First-principles data

1. AlInSb2 (No. 160): LAK calculated smallest direct gap 0.687 eV
2. Co12MnV13 (No. 166): PBE formation energy per atom -0.2 eV per atom
3. SnMo3S5Se3 (No. 156): PET-OMAD-S+D3(BJ) (machine-learned potential) formation energy per atom -0.7 eV per atom
4. platinum monogermanide (No. 216), external pressure of 4 GPa: r2SCAN DOS within ~0.2 eV of E_F 0.398 states/eV per atom, Fermi velocity averaged over the Fermi surface 10.02 10⁵ m/s, C11 130.5 GPa, C12 135.6 GPa, C44 -7.46 GPa
5. PbAl2Mn2Si (No. 99), antiferromagnetic order between adjacent (110) planes: LDA ρ 7.160 g/cm³, mean nearest-neighbor separation 2.473 Å
6. ZrTiO4 (I-4m2), -1% biaxial strain in the (001) plane: GW (G0W0 from PBE) calculated smallest direct gap 4.183 eV; vs expt.: unstrained ZrTiO4 (alloy, Pbcn): band gap = 3.65 eV (diffuse reflectance at room temperature)
7. BiInS2 (No. 156): PET-OMAD-S (machine-learned potential) C11 16.30 GPa, C12 19.89 GPa, C13 6.95 GPa, C33 8.90 GPa, C44 -3.20 GPa
8. CsKMgSe2 (P-4m2): PBEsol formation energy per atom -0.8 eV per atom
9. Mg3SeTe2 (No. 156): PBE volume 32 Å^3/atom
10. MgCu2-type V2Zr, (001)-plane biaxial strain: -2.4%: PBEsol volume 16 Å^3/atom; vs expt.: unstrained V2Zr (Fd-3m): volume = 17.23 Å³/atom (diffraction)
11. Zn2MgO3 (No. 44), external pressure of 15 GPa: vdW-DF-cx volume 11 Å^3/atom
12. Ta2SrBaO6 (No. 123), same cell size and shape as BaSrRu2O6: PBE mean nearest-neighbor separation 2.160 Å, mean bond length between the Ta site and its 6 nearest neighbours 2.002 Å
13. Hg2ScSbO6 (No. 225): PBE ρ 8.292 g/cm³, mean nearest-neighbor separation 2.166 Å, a-axis lattice constant 8.102 Å, mean bond length between the Hg site and its 12 nearest neighbours 2.865 Å
14. VZrS4 (No. 164), (0001)-plane biaxial strain: +1%: r2SCAN maximum local spin moment 1.194 Bohr magnetons
15. ZnMgO2 (No. 166), under uniaxial strain of +3% in the [0001] direction: PBE0@PBE calculated smallest direct gap 4.988 eV; vs expt.: ZnMgO2 (alloy, P63mc): band gap = 4.5 eV (film)
16. HgMg2SeTe2 (No. 119), same cell size and shape as Cd2HgSeTe2: HSE03 calculated smallest direct gap 1.315 eV
17. magnesium germanium nitride (No. 166), (0001)-plane biaxial strain: -2%: vdW-DF-C09 (remark: without LO-TO splitting) ω_max(Γ) 690 cm^-1
18. MoW3O12 (No. 99), external pressure of 12 GPa: LDA (remark: doubtful: the gap is so narrow that the bands may be inverted) orientationally averaged effective hole mass (harmonic average) 1.546 m₀
19. SnSi3O8 (C2/m), -1% biaxial strain in the (010) plane: PBEsol volume 9 Å^3/atom
20. Al4AsSb3 (No. 38): SCAN formation energy per atom -0.3 eV per atom
21. ZrHfSe4 (No. 164), (0001)-plane biaxial strain: +1.5%: PET-OMat-S+D3(BJ) (machine-learned potential) lowest q = 0 optical phonon frequency ν_opt (minus sign if imaginary) 28.43 cm^-1
22. VSTe, 2D slab: RPBE total magnetic moment per atom 0.4 μB per atom
23. alumina (No. 166): PBE (remark: doubtful) volume 25 Å^3/atom; vs expt.: Al2O3 (R-3c): volume = 8.47 Å³/atom (diffraction)
24. MoWTa (No. 156): PET-OMat-S (machine-learned potential) volume 17 Å^3/atom
25. InAgAsCl (No. 156), (0001)-plane biaxial strain: +2%: r2SCAN E_strained − E_unstrained 5.541 meV per atom, mean in-plane stress (negative in compression) 1.551 GPa
26. ScInCd3O6 (No. 160), external pressure of 10 GPa: r2SCAN calculated band gap E_g 1.1 eV
27. Ge2CO6 (C222): r2SCAN+D3(BJ)-ATM (remark: doubtful) orientationally averaged effective hole mass (harmonic average) 3.356 m₀
28. MoReO6 (No. 123), (001)-plane biaxial strain: +1%: LDA a-axis lattice constant 5.346 Å, lattice constant c 3.734 Å, ρ 5.885 g/cm³, mean nearest-neighbor separation 1.866 Å, out-of-plane strain normal to (001) -0.148 %
29. 4H-silicon carbide, starting from P63mc structure 1: GFN1-xTB (tight binding) calculated smallest direct gap 3.118 eV; vs expt.: SiC (cubic, F-43m): smallest direct gap = 6.0 eV (300 K)
30. AlN (F-43m): HSE06 calculated smallest direct gap 5.499 eV; vs expt.: AlN (F-43m): smallest direct gap = 5.93 eV (film, spectroscopic ellipsometry)
31. Sn2InCsO6 (No. 123): PBE ρ 6.851 g/cm³, mean nearest-neighbor separation 2.207 Å, a-axis lattice constant 4.163 Å, lattice constant c 8.126 Å, mean bond length between the Sn site and its 6 nearest neighbours 2.084 Å
32. demicheleite-(Br) (bismuth sulfobromide) (No. 62), (100)-plane biaxial strain: +3%: PET-OMat-S+D3(BJ) (machine-learned potential) volume 28 Å^3/atom; vs expt.: unstrained BiSBr (Pnma): volume = 26.00 Å³/atom (diffraction)